Simulation summary

Formula; Space group; Case; experimental value; Method; Remark; Result
ordered Hg0.2Zn0.8Te; R3m; uniaxially strained by +1.5% along [1-100]; -; HSE06 hybrid DFT; without LO-TO splitting; highest zone-center phonon frequency 194 cm⁻¹
N4NbV2Zr; P4/mmm; -; -; rVV10+SOC; not the ground state; theoretical band gap 0.0 eV
CaO6PbTi2; P4mm; -; -; DFT (PBEsol); -; volume 12 Å³ per atom
Ag2CuTe4V; P-42m; -; -; DFT (PBEsol); -; "shear modulus (Hill average) 11.72 GPa; Young's modulus (Hill average) 30.46 GPa; highest zone-centre vibration of the computed cell 271.1 cm⁻¹; Poisson's ratio (Hill average) 0.299; longitudinal speed of sound in a polycrystal 2.582 km/s; transverse speed of sound in a polycrystal 1.382 km/s"
Al2RhTi; P4mm; -; -; PET-OMat-S (machine-learned potential); -; lowest optical phonon at the zone centre (negative if imaginary) 166.1 cm⁻¹
Cs3RhF6; R-3; -; -; DFT-LDA; doubtful; mean electron effective mass 1.84 electron masses
CGeSi2; P6_3mc; (0001) biaxial strain, ε = -2.25%; -; DFT (PBEsol); -; resistivity at 300 K 37 μΩ cm
NbRhCu4; F-43m; at 6 GPa; -; DFT (PBEsol); -; volume 12 Å³ per atom
AlMoNi2; P4/mmm; -; -; DFT-LDA; -; formation energy -0.3 eV per atom
AlF6Y; Fm-3m; (001) biaxial strain, ε = -3%; -; BLYP; -; static dielectric constant 6
AuO4Sb; C2/c; -; -; PET-OMAD-S (machine-learned potential); -; volume 17 Å³ per atom
InO2Rb; R-3m; -; -; DFT (PBEsol); -; volume 15 Å³ per atom
AlN; Fm-3m; (001) biaxial strain, ε = -1.2%; -; DFT (PBEsol); -; "energy relative to the unstrained cell 3.999 meV/atom; mean in-plane stress, positive in tension -6.473 GPa"
Rb3AgI4; Cmmm; -; -; DFT (PBEsol); -; bulk modulus 10 GPa
Ga2O3; R-3; under an applied pressure of 3 GPa; Ga2O3 (β, C2/m) at ambient pressure: electronic permittivity = 3.57, refractive index = 1.95 (at 589 nm); DFT (PBEsol); -; "lowest optical phonon at the zone centre (negative if imaginary) 135.6 cm⁻¹; mean electronic relative permittivity 4.211; long-wavelength refractive index (mean over directions) 2.052; birefringence (extraordinary less ordinary index) -0.097"
HfTaNbIr; F-43m; -; -; WC; -; "density of states within about 0.2 eV of the Fermi level 0.822 states/eV per atom; mean Fermi velocity 3.476 10⁵ m/s"
AgBiK2Rb3Sb; R3m; -; -; r2SCAN meta-GGA; -; volume 40 Å³ per atom
Pt2Mo-type MoNi2; -; -; -; AM05; -; "density of states within about 0.2 eV of the Fermi level 0.729 states/eV per atom; mean Fermi velocity 3.775 10⁵ m/s"
tetragonal LaO4V; I4_1/amd; -; -; DFT-LDA; doubtful: it includes the strain energy of another functional's geometry; formation energy -3.3 eV per atom
AcHNaP; P4/nmm; -; -; DFT (PBEsol); -; lowest optical phonon at the zone centre (negative if imaginary) 77.74 cm⁻¹
KAg2Cl3; Immm; -; -; r2SCAN meta-GGA; without LO-TO splitting; highest zone-center phonon frequency 224 cm⁻¹
Br2Sr; Pnma; -; volume = 37.65 Å³/atom (diffraction); PET-OMAD-S+D3(BJ) (machine-learned potential); -; volume 32 Å³ per atom
BaHfO5Si; C2/c; -; -; vdW-DF; -; volume 15 Å³ per atom
KHF2; R-3m; -; -; AFQMC; -; cohesive energy 3.649 eV/atom